First-principles data

Compound, Space group, Functional, Remark, Result, lab value
wurtzite beryllium sulphide, -, an optimally tuned hybrid (PBE-based), -, theoretical difference between the minimum direct gap and the fundamental gap with the optimally tuned hybrid functional 1.67 eV; tuned fraction of short-range exact exchange 35.1 %; WF spread Ω for the orbital used to tune the hybrid 1.89 Å², -
Sc₂Hf₃Ti₇N₁₂, P4/mmm, r2SCAN, -, photon-energy span of the optically clear window above the lowest-lying plasmon mode 0.00 eV; width of the hyperbolic energy window 0.00 eV; CIELAB chroma C*ab 70; L* 85; CIELAB red–green component -2; b* (yellowness/blueness) 70, -
Li₂IrPt, P-6m2, r2SCAN+rVV10, -, total magnetic moment per atom 0.0 Bohr magnetons per atom, -
Sr2CuAsS, P63/mmc, HSE06, -, formation energy from the elements -1.5 eV/atom, -
graphitic tricarbon tetranitride, P-6m2, "r2SCAN+rVV10 with independent particles and HSE06's gap, at long wavelengths", -, independent-particle birefringence Δn in the long-wavelength limit 0.705; long-wavelength refractive index (IPA) 2.12, -
ScPdZn, Cmcm, r2SCAN, -, electrical resistivity at 300 K 18 micro-ohm cm, -
NaPdSe, P4/nmm, r2SCAN, -, total magnetic moment per atom 0.0 Bohr magnetons per atom, -
NaLi3Zn2Cl8, R-3m, r2SCAN, -, electronic part of the relative permittivity at the r²SCAN level 2.90, -
calcium magnesium silicide (CaMgSi), F-43m, HSE06, -, theoretical band-gap energy 1.1 eV, CaMgSi (Pnma): band gap = 0.26 eV (photoemission)
tetragonal tin monophosphide, -, r2SCAN, -, formation energy from the elements 0.0 eV/atom, -
Sr₂SnSiO₆, Fm-3m, "a calculation of effective masses (r2SCAN on HSE06's structure, without spin-orbit coupling)", -, mh* along the lightest direction 1.72 m_0; effective hole mass mh* along the direction of largest mass 1.72 m_0; energy separation between the highest and second-highest valence bands at the VBM k-point 0.00 eV; minimum CB to CB+1 separation ΔE_min around the CBM 3.20 eV; smallest separation ΔE_min to the next band for near-edge hole states 0.00 eV, -
Au₂ThF₆, P-62m, r2SCAN, -, theoretical band-gap energy 1.0 eV, -
Na₂(NO₂)(NO₃), C2, PBEsol, -, theoretical smallest direct gap 2.74 eV, -
Ba₂(CN₂)F₂, Fmm2, "at 0 K, r2SCAN", -, max. clamped EO coefficient rij 7.44 pm/V; clamped (n³r)_max 46.3 pm/V; maximum clamped EO figure of merit n³r/εr (εr in the field direction) 5.62 pm/V, -
PbSb₂Te₄, P-3m1, r2SCAN+rVV10, -, cell volume per atom 35 Å3/atom, -
thorium monoselenide (ThSe), Cmcm, r2SCAN, -, formation energy from the elements -1.6 eV/atom, -
SiB₃N₃H₄, Cm, r2SCAN+rVV10, -, formation energy from the elements -0.8 eV/atom, -
KNaTeS2, Cmc21, r2SCAN+rVV10, without LO-TO splitting, highest Γ-point phonon frequency 332 cm⁻¹, -
Zr₂Ag, I4/mmm, r2SCAN, -, "unscreened plasma frequency ωp from the r²SCAN functional 3.85 eV; r2SCAN resistivity of a square wire of width 8 nm at 300 K 41.7 micro-ohm cm; Ziman resistivity ρe-ph at T = 77 K (r²SCAN) 5.11 micro-ohm cm; temperature coefficient of the phonon-limited resistivity at 300 K in r2SCAN 0.35 % per K; electron transport lifetime τtr at 300 K (Drude model, r2SCAN) 12.4 fs; ratio of the largest to the smallest principal resistivity calculated with r2SCAN 1.29", -
TlPbF3, R3c, r2SCAN, -, cell volume per atom 20 Å3/atom, -
Ag₂BiInTe₄, I-42m, r2SCAN+rVV10, -, low-frequency dielectric constant 18, -
Mn3Cl8, P2, r2SCAN+rVV10, or more, maximum directional electron effective mass 50 m_0; effective hole mass mh* along the direction of largest mass 50 m_0, -
Lu₃Ru₃SiAs₂, P-62m, r2SCAN, -, cell volume per atom 17 Å3/atom, -
Ni₂HgIn₉, P6/mmm, r2SCAN, -, flat-surface solar absorptance 32 %; Q_LSP (−ε′/ε″) at 633 nm 0.48; optical reflectivity at a wavelength of 633 nm 71 %; visible light transmission (VLT) at 10 nm film thickness 14 %; polarization-dependent reflectance difference (633 nm) 8 points; mean imaginary relative permittivity ε″ due to interband transitions in the 800–2500 nm range 50.6, -
LiAlSi, P4/nmm, r2SCAN, -, total magnetic moment per atom 0.0 Bohr magnetons per atom, -
Ti₇C₃O₅, P3m1, r2SCAN+rVV10, -, cell volume per atom 10 Å3/atom, -
BaCaGa₄O₈, Imm2, r2SCAN, -, cell volume per atom 14 Å3/atom, "volume = 14.01 Å³/atom (293 K, diffraction)"
Sm₄O₄Se₃, Amm2, "r2SCAN, of the electrons alone, at long wavelengths", -, n 2.738; double refraction 1.265, -
lithium tetrahydroborate (LiBH₄), P4₂/mnm, rev-vdW-DF2, -, formation energy from the elements -0.3 eV/atom, LiBH4 (Pnma): formation enthalpy = -184 kJ/mol (298 K)
ZrSeS, P2₁/m, HSE06 with spin-orbit coupling where it matters, -, average electron effective mass 0.73 m_0, -
Tl₂PtTiSe₄, I4/mcm, r2SCAN+rVV10, -, effective hole mass mh* along the direction of largest mass 0.896 m_0; energy separation between the highest and second-highest valence bands at the VBM k-point 0.74 eV; mean effective mass m* of the heavier charge carrier 0.64 m_0; contrast between electron and hole directions 2.1, -
CaPtSb, Pnma, r2SCAN, -, ρ_calc 8.85 g cm⁻³; energy above the lowest-energy combination of other phases -77 meV/atom; atomization energy per atom 4.52 eV/atom; electronic density of states at the Fermi level N(EF) 0.42 per eV per atom, -